First-principles data

Hf₃NiPt₂ (Cmcm), (010) surface, spin-unpolarized; r²SCAN; work function: 4.05 eV
CaB₂C₂ (P4/mbm); GGA-PBEsol; net moment: 0.00 μB per atom
MgSiP₂ (magnesium silicon phosphide) (Pna2₁); r2SCAN+rVV10; volume: 20.8 Å³ per atom [measured: MgSiP2 (I-42d): volume = 20.65 Å³/atom (diffraction)]
TlGd₄Al₃Ta₂O₁₆ (Cc); r2SCAN+rVV10; density: 8.20 g/cm³; energy above competing phases: 25 meV/atom; cohesive energy: 6.97 eV/atom
rock-salt chromium mononitride; r2SCAN+rVV10; largest atomic moment: 2.31 μB; magnetisation: 0.00 T; lead of parallel spins over the best other order: -258 meV per magnetic atom [measured: ordered moment = 2.4 μB (for Cr, in the orthorhombic phase below the Néel point, by neutron diffraction)]
Ni3RhPt2 (P2/m); r²SCAN; energy of formation: -0.08 eV per atom
ZnFe₇Si₄O₁₆ (Pmn2₁); r2SCAN+U; energy of formation: -2.21 eV per atom
KCuO (I4/mmm); HSE; volume: 20.1 Å³ per atom [measured: volume = 19.82 Å³/atom (diffraction)]